{"formula": "orthorhombic ordered Hf₀.₂₅Ti₀.₇₅O₂", "sg": "Immm", "case": "+0.75% biaxial strain in the (001) plane", "xc": "PBEsol", "lattice parameter a [angstrom]": 6.068, "b [angstrom]": 6.600, "lattice parameter c [angstrom]": 6.581, "D_calc [g/cm^3]": 5.671, "average nearest-neighbor distance ⟨dNN⟩ [angstrom]": 1.965, "d_min(O–first shell) [angstrom]": 1.949}
{"formula": "orthorhombic ordered TlGaSe₀.₅Te₁.₅", "sg": "Pmm2", "case": "at 4.5 GPa", "xc": "r2SCAN", "lattice parameter a [angstrom]": 3.908, "b [angstrom]": 6.100, "lattice parameter c [angstrom]": 8.738, "D_calc [g/cm^3]": 8.051, "average nearest-neighbor distance ⟨dNN⟩ [angstrom]": 2.784, "Tl-site bond length averaged over the 6 nearest neighbours [angstrom]": 3.179}
{"formula": "monoclinic C₆Ta₂W₃Zr", "sg": "Cm", "case": "+1.6% uniaxial strain along [010]", "xc": "PBE", "lattice parameter a [angstrom]": 16.27, "b [angstrom]": 3.196, "lattice parameter c [angstrom]": 5.457, "D_calc [g/cm^3]": 13.31, "average nearest-neighbor distance ⟨dNN⟩ [angstrom]": 2.174, "d_min(C–first shell) [angstrom]": 2.106}
{"formula": "rhombohedral HfN₇Ti₄V₂", "sg": "R3m", "case": "-1.5% biaxial strain in the (0001) plane", "xc": "PBEsol", "lattice parameter a [angstrom]": 2.942, "lattice parameter c [angstrom]": 51.47, "D_calc [g/cm^3]": 7.358, "average nearest-neighbor distance ⟨dNN⟩ [angstrom]": 2.083, "d_min(Hf–first shell) [angstrom]": 2.184, "distance from Hf to its farthest first-shell neighbor [angstrom]": 2.185}
{"formula": "orthorhombic ordered CsCl₀.₂₅Br₀.₇₅", "sg": "Cmmm", "xc": "PBE", "lattice parameter a [angstrom]": 8.687, "b [angstrom]": 17.37, "lattice parameter c [angstrom]": 4.341, "D_calc [g/cm^3]": 4.091, "average nearest-neighbor distance ⟨dNN⟩ [angstrom]": 3.732, "d_min(Cl–first shell) [angstrom]": 3.713}
{"formula": "orthorhombic Fe₂Hg₅Rh₂", "sg": "Fmmm", "xc": "PBE", "lattice parameter a [angstrom]": 5.533, "b [angstrom]": 9.327, "lattice parameter c [angstrom]": 28.02}
{"formula": "monoclinic ordered Hf₀.₅Ti₀.₅VO₄", "sg": "Cm", "case": "-1.2% biaxial strain in the (010) plane", "xc": "PBEsol", "lattice parameter a [angstrom]": 10.42, "b [angstrom]": 3.886, "lattice parameter c [angstrom]": 7.386, "D_calc [g/cm^3]": 5.447, "average nearest-neighbor distance ⟨dNN⟩ [angstrom]": 1.859, "d_min(Hf–first shell) [angstrom]": 1.999}
{"formula": "monoclinic NbTe₂", "sg": "C2/m", "case": "at 3 GPa", "experimental value": "NbTe2 (C2/m): a = 19.39, b = 3.64, c = 9.38 Å (powder, X-ray diffraction, on the paper's own axes); NbTe2 (C2/m) at ambient pressure: density 7.6 g/cm³", "xc": "PBE+D3(BJ)", "lattice parameter a [angstrom]": 14.09, "b [angstrom]": 3.560, "lattice parameter c [angstrom]": 9.024, "D_calc [g/cm^3]": 8.090, "average nearest-neighbor distance ⟨dNN⟩ [angstrom]": 2.725, "d_min(Te–first shell) [angstrom]": 2.663}
{"formula": "Ru4Ir", "sg": "P-3m1", "case": "-0.5% uniaxial strain along [0001]", "xc": "PBE", "lattice parameter a [angstrom]": 2.731, "lattice parameter c [angstrom]": 21.48, "D_calc [g/cm^3]": 14.28, "average nearest-neighbor distance ⟨dNN⟩ [angstrom]": 2.651, "d_min(Ir–first shell) [angstrom]": 2.678, "distance from Ir to its farthest first-shell neighbor [angstrom]": 2.749}
{"formula": "monoclinic B₈CrW", "sg": "C2/m", "case": "-1.5% biaxial strain in the (100) plane", "xc": "PBE", "lattice parameter a [angstrom]": 7.524, "b [angstrom]": 2.881, "lattice parameter c [angstrom]": 7.333, "D_calc [g/cm^3]": 6.806, "average nearest-neighbor distance ⟨dNN⟩ [angstrom]": 1.826, "d_min(W–first shell) [angstrom]": 2.186}
{"formula": "rutile F₂Zn", "sg": "P4₂/mnm", "experimental value": "a = 4.715, c = 3.131 Å, density 4.84 g/cm³ (tetragonal)", "xc": "PBE", "lattice parameter a [angstrom]": 4.803, "lattice parameter c [angstrom]": 3.185, "D_calc [g/cm^3]": 4.673, "average nearest-neighbor distance ⟨dNN⟩ [angstrom]": 2.067, "d_min(F–first shell) [angstrom]": 2.067, "distance from F to its farthest first-shell neighbor [angstrom]": 2.074}
{"formula": "monoclinic C₄Ta₃W", "sg": "C2/m", "case": "C2/m order with 46% unlike pairs", "xc": "r2SCAN", "lattice parameter a [angstrom]": 10.91, "b [angstrom]": 6.317, "lattice parameter c [angstrom]": 5.430, "D_calc [g/cm^3]": 14.60, "average nearest-neighbor distance ⟨dNN⟩ [angstrom]": 2.181, "cell angle beta (conventional cell) [degrees]": 109.7}
{"formula": "PtPdSi2", "sg": "Pmc21", "xc": "PBE", "lattice parameter a [angstrom]": 3.571, "b [angstrom]": 6.067, "lattice parameter c [angstrom]": 5.619, "D_calc [g/cm^3]": 9.757, "average nearest-neighbor distance ⟨dNN⟩ [angstrom]": 2.445}
{"formula": "L11 NiCu", "sg": "R-3m", "xc": "LDA", "lattice parameter a [angstrom]": 2.441, "lattice parameter c [angstrom]": 12.05, "D_calc [g/cm^3]": 9.791, "average nearest-neighbor distance ⟨dNN⟩ [angstrom]": 2.441, "d_min(Cu–first shell) [angstrom]": 2.441, "distance from Cu to its farthest first-shell neighbor [angstrom]": 2.453}
{"formula": "monoclinic AlIn₂PSb₂", "sg": "C2/m", "xc": "PBE", "lattice parameter a [angstrom]": 6.150, "b [angstrom]": 5.879, "lattice parameter c [angstrom]": 17.78, "D_calc [g/cm^3]": 5.492, "average nearest-neighbor distance ⟨dNN⟩ [angstrom]": 2.669, "cell angle beta (conventional cell) [degrees]": 92.47}
{"formula": "rhombohedral TiW", "sg": "R3̄m", "xc": "r2SCAN", "lattice parameter a [angstrom]": 2.851, "lattice parameter c [angstrom]": 14.06, "D_calc [g/cm^3]": 11.66, "average nearest-neighbor distance ⟨dNN⟩ [angstrom]": 2.851}
{"formula": "cubic Cu₂GaIr", "sg": "Fm3̄m", "case": "at 10 GPa", "xc": "PBEsol", "lattice parameter a [angstrom]": 5.816, "D_calc [g/cm^3]": 13.14, "average nearest-neighbor distance ⟨dNN⟩ [angstrom]": 2.518, "d_min(Ir–first shell) [angstrom]": 2.518, "distance from Ir to its farthest first-shell neighbor [angstrom]": 2.518, "volume change [%]": -4.343}
{"formula": "AlO₃Sc perovskite", "sg": "Pnma", "case": "+1.5% biaxial strain in the (010) plane", "experimental value": "AlO3Sc (Pnma): a = 5.231, b = 7.2, c = 4.936 Å (293 K, diffraction, on the paper's own axes); unstrained AlO3Sc (perovskite, Pnma): density 4.28 g/cm³", "xc": "PBEsol", "lattice parameter a [angstrom]": 5.304, "b [angstrom]": 7.113, "lattice parameter c [angstrom]": 4.999, "D_calc [g/cm^3]": 4.224, "average nearest-neighbor distance ⟨dNN⟩ [angstrom]": 1.936, "d_min(O–first shell) [angstrom]": 1.895}
{"formula": "orthorhombic ordered Zr₀.₅Ti₀.₅WSi₂", "sg": "Pmm2", "xc": "LDA", "lattice parameter a [angstrom]": 2.974, "b [angstrom]": 7.957, "lattice parameter c [angstrom]": 5.128, "D_calc [g/cm^3]": 8.471, "average nearest-neighbor distance ⟨dNN⟩ [angstrom]": 2.572, "d_min(Zr–first shell) [angstrom]": 2.719}
{"formula": "rhombohedral AlAs₂In₆P₅", "sg": "R3m", "case": "+1.5% biaxial strain in the (0001) plane", "xc": "PBEsol", "lattice parameter a [angstrom]": 4.214, "lattice parameter c [angstrom]": 70.72, "D_calc [g/cm^3]": 4.674, "average nearest-neighbor distance ⟨dNN⟩ [angstrom]": 2.536, "d_min(In–first shell) [angstrom]": 2.542, "distance from In to its farthest first-shell neighbor [angstrom]": 2.630}
{"formula": "Ba3Ti2O7", "sg": "Fmm2", "xc": "PBEsol", "lattice parameter a [angstrom]": 5.642, "b [angstrom]": 21.11, "lattice parameter c [angstrom]": 5.649, "D_calc [g/cm^3]": 6.119, "average nearest-neighbor distance ⟨dNN⟩ [angstrom]": 2.132, "d_min(Ti–first shell) [angstrom]": 1.914}
{"formula": "FeGeSi", "sg": "Ima2", "case": "spins ferromagnetic", "xc": "PBEsol", "lattice parameter a [angstrom]": 4.795, "b [angstrom]": 5.679, "lattice parameter c [angstrom]": 5.671, "D_calc [g/cm^3]": 6.735, "average nearest-neighbor distance ⟨dNN⟩ [angstrom]": 2.425}
{"formula": "orthorhombic InMo₂Te₈Zr₂", "sg": "Imm2", "case": "+0.5% biaxial strain in the (001) plane", "xc": "PBE", "lattice parameter a [angstrom]": 7.854, "b [angstrom]": 8.391, "lattice parameter c [angstrom]": 11.52, "D_calc [g/cm^3]": 6.607, "average nearest-neighbor distance ⟨dNN⟩ [angstrom]": 2.767, "d_min(Mo–first shell) [angstrom]": 2.698}
{"formula": "Li4BaMgSi2", "sg": "Pmm2", "case": "-2.4% biaxial strain in the (100) plane", "xc": "PBEsol", "lattice parameter a [angstrom]": 4.527, "b [angstrom]": 6.105, "lattice parameter c [angstrom]": 5.701, "D_calc [g/cm^3]": 2.588, "average nearest-neighbor distance ⟨dNN⟩ [angstrom]": 2.682, "d_min(Mg–first shell) [angstrom]": 2.892}